DFT results

We ran r²SCANh on orthorhombic BaTiO3 and found that its atomic volume is 13 A^3/atom. As measured, it has a volume of 12.87 Å³/atom (diffraction).
When Ag2CdSiTe3S [Cm] is calculated with HSEsol, the net spin moment is 0.0 μB/atom.